According to rVV10, TaMo2S6 in C2/m has a calculated energy gap of 0.0 eV.
According to HSE06, Cu4Cd2SnSiS2Se6 in Cm (+3% uniaxial strain along [001]) has a calculated energy gap of 1.1 eV.
At the HSE06 level, NbMnSr2O6 in Fm-3m (initial space group: Fm-3m) shows a calculated energy gap of 0.0 eV.
At the r2SCAN level, ZnCuKO2 in C2/m shows a calculated energy gap of 0.0 eV.
At the r2SCAN level, HgPb3S4 in Pmm2 shows a calculated energy gap of 0.0 eV.
At the HSE12s level, Mn2GeSe4 in I-42m (uniaxial strain ∥ [001]: -2.4%, transverse dimensions constant) shows a calculated energy gap of 2.0 eV.
At the HSE06+D3(BJ) level, ordered Hf0.2Ti0.8S2 in P-3m1 (+1.5% biaxial strain parallel to (0001)) shows a calculated energy gap of 0.9 eV.
According to GFN1-xTB (tight binding), SiC in P3m1 (+2% biaxial strain parallel to (11-20)) has a calculated energy gap of 2.1 eV. Experiment gives unstrained SiC (6-layer polytype, P63mc) a band gap of 3.02 eV (an indirect gap, less the exciton's binding energy, at 4.2 K, by photoluminescence).
At the PBEsol level, Zn4Pt5Fe in P4/mmm shows a calculated energy gap of 0.0 eV.
At the r2SCAN level, Ag3CuTi4Zr4 in Cm (+1.5% biaxial strain parallel to (010)) shows a calculated energy gap of 0.0 eV.
According to GW (G0W0 from PBE), Sc2CdO4 in Fd-3m (under an applied pressure of 4 GPa) has a calculated energy gap of 4.4 eV.
According to PBEsol, Ni12PtFeCo4 in P-1 (uniaxial strain ε = -1% along [100]) has a calculated energy gap of 0.0 eV.
At the PBEsol level, GaScY2N4 in C2 shows a calculated energy gap of 0.5 eV.
According to r2SCAN, Al3NiPt2 in P-4m2 (under an applied pressure of 16 GPa) has a calculated energy gap of 0.0 eV.
According to PBEsol, Zn5Hg3S6Te2 in P3m1 (uniaxial strain ε = -1% along [0001]) has a calculated energy gap of 0.0 eV.
At the HISS level, Cu3Au4Pt in Pmmm shows a calculated energy gap of 0.0 eV.
At the HSE06 level, Cs2H4AsPO8 in C2 shows a calculated energy gap of 6.3 eV.
At the vdW-DF2 level, ZrBaAs2 in P6_3/mmc shows a calculated energy gap of 0.0 eV.
According to rev-vdW-DF2, TiZrWSe6 in Cm has a calculated energy gap of 0.0 eV.
According to HSE06, LaMnSi2 in Cmcm has a calculated energy gap of 0.0 eV.
At the LDA level, Sn3Nb2Se10 in C2/m shows a calculated energy gap of 0.0 eV.
According to PBEsol+DMFT, CuBa2O3 in Immm (+3.6% biaxial strain parallel to (001)) has a calculated energy gap of 0.0 eV.
According to PBEsol, ordered SrSe0.5Te0.5 in P4/nmm has a calculated energy gap of 1.8 eV.
According to HSE06, InAlFe3Si3 in P-1 (-2% biaxial strain parallel to (001)) has a calculated energy gap of 0.7 eV.
According to EV93, LiLuNiGe in F-43m has a calculated energy gap of 0.6 eV.
According to HSE06, Cu2SO3 in P2_1/c has a calculated energy gap of 3.4 eV.
According to LDA, Nb3CuFe2 in P4/mmm has a calculated energy gap of 0.0 eV.
At the HISS level, Sc3CoAg2 in Cmmm (+2.4% biaxial strain in the (001) plane, other dimensions held) shows a calculated energy gap of 0.0 eV.
At the HSE06 level, HfO2 in Pca2_1 shows a calculated energy gap of 6.1 eV. When HfO2 (monoclinic, P21/c) is measured, the band gap is 5.7 eV.
According to LDA, LuRh2Ni in P4/mmm has a calculated energy gap of 0.0 eV.
At the HLE16 level, Cu2GeSn3O6 in Cm shows a calculated energy gap of 0.8 eV.
At the HSE12 level, Zn4CoMn in Immm shows a calculated energy gap of 0.0 eV.